Simulation summary

formula  space group  case  functional  remark  result  experiment
AgBO₄Zn₂  Pmn2₁  -  r2SCAN meta-GGA  -  cell volume per atom 10 Å³ per atom  -
O₄SbTl  P2₁/c  -  r2SCAN meta-GGA  -  magnetic moment per atom 0.0 Bohr magnetons per atom  -
Ba₂Ca₂OP₂  I4/mmm  -  r2SCAN+rVV10  -  magnetic moment per atom 0.0 Bohr magnetons per atom  -
(0001)-oriented AuInMg surface  P-62m  -  r2SCAN meta-GGA  -  surface energy per unit area 0.8 J/m²  -
gamma-Nb4N3  I4/mmm  -  r2SCAN+rVV10  -  formation energy from the elements -1.2 eV atom⁻¹  -
Ba2IrAu  P-3m1  -  r2SCAN meta-GGA  -  rms Fermi velocity 4.71 10⁵ m/s; unscreened plasma frequency along a 2.03 eV; b-axis plasma frequency 2.03 eV; unscreened plasma frequency along c 2.69 eV  -
B₂O₅Th  C2/c  -  r2SCAN meta-GGA  -  cell volume per atom 13 Å³ per atom  volume 12.59 Å³/atom (diffraction)
AuLa₂Ni₂  Cmmm  -  r2SCAN meta-GGA  -  cell volume per atom 21 Å³ per atom  -
O₉V₄Zn₂  P-1  double counting: fixed, kelvin: 600  r2SCAN+DMFT at 600 K with a fixed double counting  -  share of the density of states projected onto magnetic ions at the poorer gap edge in dynamical mean-field theory (0 if there is no gap or a wide band sets it) 0.00 %  -
(110)-oriented Ba₅Br₅Ge surface  C2/m  -  r2SCAN meta-GGA  -  workfunction 2.2 eV  -
Rb2CrO4  Pnma  -  r2SCAN meta-GGA  -  cell volume per atom 19 Å³ per atom  volume 18.45 Å³/atom (293 K, diffraction)
CuSbS  Pnma  -  r2SCAN meta-GGA  -  e-ph coupling parameter for 0.1 doped holes per atom using the r²SCAN functional 0.21; logarithmic average phonon frequency ω_log at 0.1 holes per atom in r2SCAN 10.9 meV; r2SCAN superconducting transition temperature from anisotropic theory with 0.1 holes per atom 0.0 K; superconducting T_c at 0.1 holes/atom (r2SCAN) 0.0 K  -
(110)-oriented FeLaO₄Sr surface  I4mm  -  r2SCAN meta-GGA  may be polar  surface energy per unit area 1.8 J/m²  -
BS₂Tl  R-3c  -  r2SCAN+rVV10  -  magnetic moment per atom 0.0 Bohr magnetons per atom  -
N₂O₃Zr₃  Cmcm  -  r2SCAN meta-GGA  -  G-modulus 74 GPa; E-modulus 196 GPa  -
O₆SnV₂  P4₂/mnm  -  r2SCAN meta-GGA  -  magnetic moment per atom 0.2 Bohr magnetons per atom  -